* NiFe [R-3m]: DFT-PBEsol V/N 11 Å3/atom [expt.: NiFe (P4/mmm): volume = 11.49 Å³/atom (diffraction)]
* rock-salt rubidium iodide, at p = 3 GPa: DFT-PBEsol V/N 41 Å3/atom [expt.: RbI (Fm-3m) at ambient pressure: volume = 49.47 Å³/atom (diffraction)]
* lithium orthoantimonate (Li3SbO4) [Pmn21, no. 31]: DFT-PBEsol V/N 11 Å3/atom [expt.: Li3SbO4 (P2/c): volume = 9.49 Å³/atom (293 K, diffraction)]
* HfNiSi2 [Pmm2, no. 25], at p = 5 GPa: PET-MAD-S 1.6 (machine-learned potential) V/N 14 Å3/atom